Calculated properties

We ran SevenNet-l3i5 (machine-learned potential) on SrMnWO6 [P312, #149] and found that its bulk modulus is 91 GPa.
We ran optB88-vdW on ordered In0.5Al0.5Te [R-3m, #166] and found that its bulk modulus is 37 GPa.
When LaGaB2O6 [R-3] is calculated with SevenNet-0 (machine-learned potential), the bulk modulus is 137 GPa.
We ran MEAM (force field) on Fe7Al [I4/mmm, #139] and found that its bulk modulus is 160 GPa.
When Na2CdSnCl6 [R3, #146] is calculated with r²SCAN, the bulk modulus is 30 GPa.
We ran GGA-PBEsol on FeIr3 [Pm-3m, #221] (remark: not the ground state; doubtful) and found that its bulk modulus is 369 GPa.
When MnZn4Cd2 [I4/mmm, #139] is calculated with GGA-PBEsol (remark: not the ground state), the bulk modulus is 101 GPa.
We ran HSE on Al8Pb [I4/mmm, #139] and found that its bulk modulus is 66 GPa.
We ran MACE-MPA-0 (machine-learned potential) on Nb2Ru3 [I4/mmm, #139] and found that its bulk modulus is 218 GPa.
When NaO [Cmce, #64] is calculated with LDA, the bulk modulus is 60 GPa.
When La2CrCo3P4 [P-4m2, #115] is calculated with MACE-MPA-0 (machine-learned potential), the bulk modulus is 126 GPa.
When Co4PdFe [Cm, #8] is calculated with MACE-MPA-0 (machine-learned potential), the bulk modulus is 172 GPa.
When V2Ir3Zn [P4/mmm] is calculated with PET-MAD-S 1.6 (machine-learned potential), the bulk modulus is 225 GPa.
When SiSb4Se7 [P-3m1, #164] is calculated with r2SCAN+rVV10, the bulk modulus is 38 GPa.
We ran EAM (force field) on TiTaFeCo [F-43m, #216] and found that its bulk modulus is 162 GPa.
When ordered Ba0.5Ca0.5O [P4/mmm, #123] is calculated with GGA-PBEsol, the bulk modulus is 90 GPa.
When D022 Ni3Al is calculated with SevenNet-0 (machine-learned potential), the bulk modulus is 180 GPa. In experiments on Ni3Al (Pm-3m), the bulk modulus is 173.9 GPa (single crystal).
We ran PET-OMat-S (machine-learned potential) on ordered Mg0.75Hg0.25Te0.25Se0.75 [Ima2, #46] and found that its bulk modulus is 41 GPa.
When Fe9Co2Ni [P4/mmm, #123] is calculated with EAM (force field), the bulk modulus is 173 GPa.
When VCu3 [Fm-3m] is calculated with GGA-PBEsol, the bulk modulus is 183 GPa.
When VMoPd8 [P4/m, #83] (in the unit cell of VMoNi8) is calculated with GGA-PBEsol, the bulk modulus is 733 GPa.
When Au3Ag [I4/mmm, #139] is calculated with vdW-DF, the bulk modulus is 104 GPa.
We ran MACE-MPA-0 (machine-learned potential) on Ir2Bi5O12 [C2/m, #12] and found that its bulk modulus is 103 GPa.
When Pt3AgCu2Al2 [Pmmm, #47] is calculated with GGA-PBEsol, the bulk modulus is 195 GPa.
When LiCrSe2 [R-3m, #166] is calculated with PET-OMat-S (machine-learned potential), the bulk modulus is 50 GPa.
We ran GGA-PBEsol on LiCN [Pmmn] and found that its bulk modulus is 33 GPa.
We ran SevenNet-0+D3(BJ) (machine-learned potential) on La3CuO6 [P2/m] and found that its bulk modulus is 115 GPa.
We ran GGA-PBEsol on HgZn4S3Se2 [Imm2] and found that its bulk modulus is 69 GPa.
When ordered Ba0.75Ca0.25O [Cmmm, #65] is calculated with GGA-PBEsol, the bulk modulus is 83 GPa.
We ran HSE on Hf2OsIn [P4/mmm, #123] and found that its bulk modulus is 130 GPa.
We ran PBEsol0 on TlIn4I5 [R-3m, #166] and found that its bulk modulus is 17 GPa.
When SrPbSSe [R3m, #160] (in the unit cell of SrCaSSe) is calculated with MACE-MPA-0 (machine-learned potential), the bulk modulus is 64 GPa.